Calculated properties

| Crystal | Space group | Case | Method | Remark | Result | expt. |
|---|---|---|---|---|---|---|
| Pt₆FeMn | P4/mmm | - | r²SCAN | - | total magnetic moment per atom 1.18 Bohr magnetons per atom | - |
| LuAlO3 | R32 | - | r²SCAN | - | hole effective mass (harmonic mean over directions) 1.654 mₑ | - |
| ordered W₀.₅Mo₀.₅ | Cmmm | (001) in-plane biaxial strain of +2% | PBE | - | cell volume per atom 16.3 Å³ per atom | - |
| L10 PtPd | P4/mmm | -1% biaxial strain in the (001) plane | rVV10 | without LO-TO splitting | highest-frequency Γ mode without LO–TO splitting 195 cm-1 | - |
| GaSe | - | 2D sheet | PBEsol | - | in-plane ⟨Y2D⟩ 71.16 N/m | - |
| Ti2CO2 | I-4m2 | +2% uniaxial strain along [100] | HSE06 | - | calculated band-gap energy 1.83 eV | - |
| cubic BaZrO3 | Pm-3m | - | HSE06@PBE | - | calculated band-gap energy 5.01 eV | optical gap = 4.76 eV (assuming an indirect gap, at an unstated temperature, from a Tauc plot of transmission, on a single crystal) |
| W₂VTiN₂ | C222₁ | (001) in-plane biaxial strain of -1% | LDA | - | cell volume per atom 11.0 Å³ per atom | - |
| TiS₂ | P3̄m1 | - | PBE+D3(BJ) | - | cell volume per atom 17.9 Å³ per atom | volume = 19.14 Å³/atom (diffraction) |
| B3 AlSb | - | P = 3 GPa | PET-OMat-S (machine-learned potential) | without LO-TO splitting | highest-frequency Γ mode without LO–TO splitting 324 cm-1 | AlSb (F-43m) at ambient pressure: highest zone-centre phonon = 319 cm⁻¹ (infrared reststrahlen reflectivity) |
| Ga3As2Sb | Imm2 | -2% biaxial strain in the (100) plane | MACE-MPA-0+D3(BJ) (machine-learned potential) | - | lowest optical phonon frequency at Γ (imaginary shown as negative) 60.45 cm-1 | - |
| wurtzite InAs | P63mc | - | PBEsol | - | lowest optical phonon frequency at Γ (imaginary shown as negative) 38.09 cm-1 | - |
| B2 RuAl | Pm-3m | at 6 GPa | r²SCAN | - | cell volume per atom 12.9 Å³ per atom | RuAl (Pm-3m) at ambient pressure: volume = 13.39 Å³/atom (diffraction) |
| RhRu | C2 | P = 12 GPa | PBE | - | electronic density of states near the Fermi level (within about 0.2 eV) 0.910 states/eV per atom | - |
| Ga3Se2S | - | sheet | PBE | - | CBM depth below vacuum 3.95 eV | - |
| AgBa₂Sb | Fm3̄m | (110) in-plane biaxial strain of +1% | r²SCAN | doubtful | hole effective mass (harmonic mean over directions) 0.205 mₑ | - |
| ilmenite-type SnMnO₃ | R3̄ | - | rigid-ion Morse (force field) | - | cell volume per atom 12.2 Å³ per atom | volume = 12.02 Å³/atom (diffraction) |
| ScInSi2O7 | C2 | +2% biaxial strain in the (010) plane | PBE0 | - | calculated minimum direct band gap 6.138 eV | - |
| 4H-CdBr₂ | - | - | PBE+D4 | - | direction-averaged optical dielectric constant 4.167; long-wavelength index of refraction (isotropic average) 2.041; birefringence (ne − no) -0.169 | CdBr2 (R-3m): refractive index = 2.027 (at 589 nm, middle principal value) |
| LiOsO3 | R-3c | +1.5% biaxial strain in the (0001) plane | LAK | - | electronic density of states near the Fermi level (within about 0.2 eV) 0.517 states/eV per atom; energy relative to the unstrained structure 3.832 meV per atom; average of the two in-plane principal stresses (tension taken as positive) 4.359 GPa | - |
| ordered In₀.₆Al₀.₄P₀.₄Sb₀.₆ | Imm2 | - | r²SCAN | - | hole effective mass (harmonic mean over directions) 0.121 mₑ | - |
| Tl3Cu5O4 | C2 | - | PBE0 | - | calculated band-gap energy 2.00 eV | - |
| CuNb | R3̄m | - | PBEsol | doubtful: it includes the strain energy of another functional's geometry | enthalpy of formation 0.26 eV atom⁻¹ | - |
| ordered Sn₀.₅Ge₀.₅STe₀.₂₅Se₀.₇₅ | - | 2D sheet, +1.6% in-plane biaxial strain | PBEsol | doubtful: the k-mesh, or the interpolation on it, may be too coarse | minimum first-shell coordination distance d_min of Ge 2.475 angstrom | - |
| cubic perovskite FeSrO₃ | Pm3̄m | spins antiparallel between neighbouring (111) planes | PBEsol | - | total magnetic moment per atom 0.00 Bohr magnetons per atom | FeSrO3 (Pm-3m): saturation moment per atom = 0.7 μB (in a saturating field, 4 K, pulsed-field magnetization along [111]) |
| AlB₂N₃ | Cm | - | GW (G0W0@PBE) | - | calculated band-gap energy 3.99 eV | - |
| chalcopyrite TlCuSe₂ | - | (001) in-plane biaxial strain of +1.5% | MACE-MPA-0 (machine-learned potential) | - | cell volume per atom 26.8 Å³ per atom | unstrained TlCuSe2 (I-42d): volume = 24.81 Å³/atom (diffraction) |
| CdSnSbBi | R3m | (0001) in-plane biaxial strain of -0.75% | PBE+SOC | - | electronic density of states near the Fermi level (within about 0.2 eV) 0.149 states/eV per atom | - |
| antifluorite Rh₂P | - | - | r²SCAN | - | cell volume per atom 14.0 Å³ per atom | volume = 13.85 Å³/atom (diffraction) |
| delta-WN | P6̄m2 | (0001) in-plane biaxial strain of +2% | PBEsol | - | lattice parameter a 2.904 angstrom; length of lattice vector c 2.835 angstrom; ρ 15.87 g cm⁻³; average nearest-neighbor distance ⟨dNN⟩ 2.196 angstrom; minimum first-shell coordination distance d_min of W 2.196 angstrom; longest W bond length in the first coordination shell 2.196 angstrom | unstrained WN (delta, hexagonal, P-6m2): a = 2.893, c = 2.826 Å; unstrained WN (hexagonal, P-6m2): density = 15.94 g/cm³ |
| In₂ScYN₄ | Fmmm | under uniaxial strain of +3% in the [010] direction | PBE | - | calculated band-gap energy 1.01 eV | - |
| Ge₃HfO₈ | Immm | under uniaxial strain of +0.75% in the [010] direction | HSE06@PBE | - | calculated band-gap energy 3.33 eV | - |